Computed values

[hybrid DFT (HSE06)] scheelite-type MoCaO4, +2.25% shear strain between [110] and [001]: computed minimum direct band gap = 5.048 eV, hole effective mass (harmonic mean over directions) = 2.130 m0, elastic strain energy = 0.711 meV/atom, stress in shear = 0.764 GPa; vs measured: unstrained MoCaO4 (tetragonal scheelite, I41/a): band gap = 4.5 eV (single crystal, optical absorption)
[hybrid DFT (HSE06)] SrRbSb [P6_3/mmc]: computed minimum direct band gap = 1.131 eV, hole effective mass (harmonic mean over directions) = 0.175 m0